First-principles data

DFT-r2SCAN gives Si2BP in I-42d (at 300 K) a lattice thermal conductivity κ$_{L}$ in the a direction of 160 W/m-K, a κ$_{lat}$ (b axis) of 160 W/m-K and a κ$_{L}$ along c of 160 W/m-K. DFT-r2SCAN gives orthorhombic MgSiN2 in Pna21 (at 300 K) a κ$_{lat}$ of 58 W/m-K, an isotope-pure lattice thermal conductivity (LTC) of 61 W/m-K, a κ$_{ph}$ with boundary scattering for 100 nm grains of 22 W/m-K, a phonon thermal diffusivity of 25 mm²/s, a ρc_v of 2.37 MJ/(m³ K) and a heat-capacity-weighted anharmonic phonon linewidth as a percentage of frequency of 0.41. In experiments on it, the thermal conductivity is 23 W/(m K) (ceramic, 300 K). DFT-r2SCAN predicts that LaBiO$_{2}$Se in P2$_{1}$/m, #11 (temperature: 300 K) has a lattice thermal conductivity κ$_{L}$ in the a direction of 1.5 W/m-K, a κ$_{lat}$ (b axis) of 4.2 W/m-K and a κ$_{L}$ along c of 3.2 W/m-K. DFT-r2SCAN gives BaYCuS$_{3}$ in Cmcm, #63 (temperature: 600 K) a lattice thermal conductivity κ$_{L}$ in the a direction of 1.6 W/m-K, a κ$_{lat}$ (b axis) of 0.86 W/m-K and a κ$_{L}$ along c of 1.1 W/m-K. DFT-r2SCAN gives hexagonal Mn$_{3}$Ge (temperature: 300 K) (remark: metallic, and in good metals electrons carry most of the heat; the lattice part leaves out scattering by electrons, so may be too high) a κ$_{lat}$ of 10 W/m-K, an isotope-pure lattice thermal conductivity (LTC) of 10 W/m-K, a κ$_{ph}$ with boundary scattering for 100 nm grains of 8.6 W/m-K, a phonon thermal diffusivity of 3.5 mm²/s, a ρc_v of 2.85 MJ/(m³ K) and a heat-capacity-weighted anharmonic phonon linewidth as a percentage of frequency of 1.0. DFT-r2SCAN gives PdAlCr$_{4}$S$_{8}$ in I$\bar{4}$m2, #119 (temperature: 300 K) a κ$_{lat}$ of 9.1 W/m-K, an isotope-pure lattice thermal conductivity (LTC) of 9.3 W/m-K, a κ$_{ph}$ with boundary scattering for 100 nm grains of 4.4 W/m-K, a phonon thermal diffusivity of 4.5 mm²/s, a ρc_v of 2.03 MJ/(m³ K) and a heat-capacity-weighted anharmonic phonon linewidth as a percentage of frequency of 0.65. DFT-r2SCAN gives RbYS4 in P4/nbm (at 300 K) a κ$_{lat}$ of 3.0 W/m-K, an isotope-pure lattice thermal conductivity (LTC) of 3.0 W/m-K, a κ$_{ph}$ with boundary scattering for 100 nm grains of 2.3 W/m-K, a phonon thermal diffusivity of 1.9 mm²/s, a ρc_v of 1.55 MJ/(m³ K) and a heat-capacity-weighted anharmonic phonon linewidth as a percentage of frequency of 2.1. DFT-r2SCAN predicts that α-zirconium monosilicide in Pnma, #62 (temperature: 600 K) (remark: metallic, and in good metals electrons carry most of the heat; by r2SCAN, their part is 37 W/(m K) at 300 K; the lattice part leaves out scattering by electrons, so may be too high) has a κ$_{lat}$ of 14 W/m-K, an isotope-pure lattice thermal conductivity (LTC) of 15 W/m-K, a κ$_{ph}$ with boundary scattering for 100 nm grains of 8.8 W/m-K, a phonon thermal diffusivity of 6.3 mm²/s, a ρc_v of 2.27 MJ/(m³ K) and a heat-capacity-weighted anharmonic phonon linewidth as a percentage of frequency of 0.84. r²SCAN+U gives Sr$_{4}$Mn$_{3}$O$_{10}$ in Cmce, #64 (temperature: 600 K) a κ$_{lat}$ of 1.4 W/m-K, an isotope-pure lattice thermal conductivity (LTC) of 1.4 W/m-K, a κ$_{ph}$ with boundary scattering for 100 nm grains of 1.3 W/m-K, a phonon thermal diffusivity of 0.45 mm²/s, a ρc_v of 3.07 MJ/(m³ K) and a heat-capacity-weighted anharmonic phonon linewidth as a percentage of frequency of 7.4. DFT-r2SCAN predicts that BaY$_{2}$ZnO$_{5}$ in Pnma, #62 (temperature: 300 K) has a κ$_{lat}$ of 3.4 W/m-K, an isotope-pure lattice thermal conductivity (LTC) of 3.4 W/m-K, a κ$_{ph}$ with boundary scattering for 100 nm grains of 2.5 W/m-K, a phonon thermal diffusivity of 1.3 mm²/s, a ρc_v of 2.52 MJ/(m³ K) and a heat-capacity-weighted anharmonic phonon linewidth as a percentage of frequency of 3.0. DFT-r2SCAN gives PbAs$_{2}$O$_{6}$ in P$\bar{3}$1m, #162 (temperature: 600 K) a lattice thermal conductivity κ$_{L}$ in the a direction of 5.3 W/m-K, a κ$_{lat}$ (b axis) of 5.3 W/m-K and a κ$_{L}$ along c of 1.8 W/m-K. DFT-r2SCAN predicts that marcasite-type RuAs2 in Pnnm (at 300 K) has a lattice thermal conductivity κ$_{L}$ in the a direction of 34 W/m-K, a κ$_{lat}$ (b axis) of 34 W/m-K and a κ$_{L}$ along c of 37 W/m-K. In experiments on it, the thermal conductivity is 16 W/(m K) (polycrystal, 295 K, laser flash). r²SCAN+U gives CoCrWO$_{6}$ in P4$_{2}$nm, #102 (temperature: 300 K) a lattice thermal conductivity κ$_{L}$ in the a direction of 24 W/m-K, a κ$_{lat}$ (b axis) of 24 W/m-K and a κ$_{L}$ along c of 25 W/m-K. r²SCAN+U predicts that MgMn(CO$_{3}$)$_{2}$ in R$\bar{3}$, #148 (temperature: 300 K) has a κ$_{lat}$ of 8.5 W/m-K, an isotope-pure lattice thermal conductivity (LTC) of 8.6 W/m-K, a κ$_{ph}$ with boundary scattering for 100 nm grains of 6.5 W/m-K, a phonon thermal diffusivity of 3.3 mm²/s, a ρc_v of 2.60 MJ/(m³ K) and a heat-capacity-weighted anharmonic phonon linewidth as a percentage of frequency of 1.4. DFT-r2SCAN gives SrRu$_{3}$O$_{9}$ in P2$_{1}$/m, #11 (temperature: 600 K) a lattice thermal conductivity κ$_{L}$ in the a direction of 2.8 W/m-K, a κ$_{lat}$ (b axis) of 5.0 W/m-K and a κ$_{L}$ along c of 2.8 W/m-K. r²SCAN+rVV10 predicts that Sr$_{2}$CaS$_{3}$ in P$\bar{3}$m1, #164 (temperature: 300 K) has a κ$_{lat}$ of 8.3 W/m-K, an isotope-pure lattice thermal conductivity (LTC) of 8.5 W/m-K, a κ$_{ph}$ with boundary scattering for 100 nm grains of 5.2 W/m-K, a phonon thermal diffusivity of 5.5 mm²/s, a ρc_v of 1.51 MJ/(m³ K) and a heat-capacity-weighted anharmonic phonon linewidth as a percentage of frequency of 0.89.